Q: What does PBE give for SnSi2 (P6/mmm, hexagonal)?
A: The density is 4.732 g/cm³, the mean distance to the nearest neighbour is 2.669 Å, the lattice constant a is 4.209 Å, the lattice constant c is 4.000 Å and the shortest distance from Sn to another atom is 3.147 Å.

Task: estimate the PET-MAD-S 1.6 (machine-learned potential) result for Co2InSb (P2_1, monoclinic) (uniaxial [001] strain of -0.75%).
Answer: energy relative to the unstrained cell 0.293 meV/atom and uniaxial stress, positive in tension -0.814 GPa

Q: What does PBEsol give for Cu2CdSnO4 (P-3m1) (-2% uniaxial strain along [1-100])?
A: The volume is 14 Å³ per atom.

Q: What does PBE give for InGaS3 (Cm, monoclinic)?
A: The mean electron effective mass is 0.17 electron masses.

Q: What does rev-vdW-DF2 give for a two-dimensional (2D) nanosheet of TiGePTe2 (isotropic in-plane strain of +2%) (remark: without LO-TO splitting)?
A: The highest zone-center phonon frequency is 266 cm⁻¹.

Task: estimate the HSE06 result for PbHfO3 (P4mm).
Answer: calculated smallest direct gap 3.714 eV
Measurements on PbHfO3 (perovskite, Pbam) find a band gap of 3.4 eV (optical measurement).

Task: estimate the LDA result for PbZnS2 (Cm) (+1.5% biaxial strain in the (010) plane, other dimensions held).
Answer: hole mass (harmonic mean over directions) 0.510 m_e

Q: What does PBEsol give for Ga2AlAs3 (P3m1)?
A: The lowest optical phonon at the zone centre (negative if imaginary) is 54.83 cm⁻¹.

Q: What does WC give for a two-dimensional (2D) nanosheet of FeNiBr4?
A: The net magnetic moment is 0.6 μB per atom.

Task: estimate the r²SCAN+D3(BJ)-ATM result for PtS2 (P-3m1) (remark: doubtful: it relaxed to a cell whose proportions differ from the given one's by over 8%).
Answer: calculated smallest direct gap 1.298 eV

Q: What does LDA give for zinc-blende AlP (F-43m)?
A: The volume is 20 Å³ per atom.

Task: estimate the GFN1-xTB (tight binding) result for In5ScN6 (P31m, trigonal).
Answer: bulk modulus 80 GPa

Q: What does Tersoff (force field) give for SiGe (Cm) (+1.5% uniaxial strain along [100])?
A: The volume is 24 Å³ per atom.

Task: estimate the LDA result for Cu2Cd3Sn3O8 (C2, monoclinic).
Answer: hole mass (harmonic mean over directions) 1.113 m_e

Task: estimate the MACE-MPA-0 (machine-learned potential) result for Sn2ZrTiO6 (R3m, rhombohedral).
Answer: shear modulus (Hill average) 20.03 GPa, Young's modulus (Hill average) 56.23 GPa, energy relative to the P4/mmm structure -124.6 meV/atom, Poisson's ratio (Hill average) 0.404, longitudinal speed of sound in a polycrystal 4.762 km/s and transverse speed of sound in a polycrystal 1.914 km/s

Task: estimate the AM05 result for rock-salt lead monoselenide (Fm-3m, cubic).
Answer: calculated smallest direct gap 0.359 eV
Experimentally, it has a smallest direct gap of 0.29 eV (rocksalt, 300 K).

Q: What does PBEsol give for Pb3Ti2O7 (I4/mmm, tetragonal)?
A: The hole mass (harmonic mean over directions) is 0.440 m_e.

Q: What does LDA give for PtAuNi2Si2 (P3m1, trigonal) (under biaxial strain of -1.5% in the (0001) plane)?
A: The calculated band gap is 0.0 eV.

Q: What does PBE give for ordered Cd0.5Zn0.5P2 (F222, orthorhombic)?
A: The density is 4.002 g/cm³, the mean distance to the nearest neighbour is 2.325 Å, the lattice constant a is 4.359 Å, the lattice constant b is 10.39 Å, the lattice constant c is 11.06 Å and the mean distance from the P site to its 4 nearest neighbours is 2.388 Å.

Task: estimate the PBE result for Hf2Ti2VN5 (C2/m, monoclinic) (remark: doubtful: it includes the strain energy of another functional's geometry).
Answer: formation energy -1.8 eV per atom

Q: What does HSE06@PBE give for clinopyroxene MgGeO3 (C2/c) (+3.6% uniaxial strain along [001])?
A: The calculated band gap is 4.3 eV.
As measured, unstrained MgGeO3 (Pbca) has an optical gap of 5.68 eV (polycrystal, 295 K, diffuse reflectance).

Q: What does MS2 give for marcasite ferrous disulfide (Pnnm, orthorhombic)?
A: The calculated smallest direct gap is 1.884 eV.

Task: estimate the r2SCAN result for pyrite-type PtSb2 (Pa-3).
Answer: density of states within about 0.4 eV of the Fermi level 0.138 states/eV per atom, shear modulus (Hill average) 69.71 GPa, Young's modulus (Hill average) 174.8 GPa, elastic constant C11 244.1 GPa, elastic constant C12 55.77 GPa and elastic constant C44 56.90 GPa
Measurements on it find a C11 of 260 GPa (pyrite, single crystal, 298 K, ultrasonic pulse-echo), a C12 of 68 GPa (pyrite, single crystal, 298 K, ultrasonic pulse-echo) and a C44 of 59 GPa (pyrite, single crystal, 298 K, ultrasonic pulse-echo).

Q: What does BLYP give for Hf3ZrO8 (P-42m)?
A: The lowest optical phonon at the zone centre (negative if imaginary) is -50.15 cm⁻¹, the mean electronic relative permittivity is 5.059, the long-wavelength refractive index (mean over directions) is 2.249 and the birefringence (extraordinary less ordinary index) is -0.150.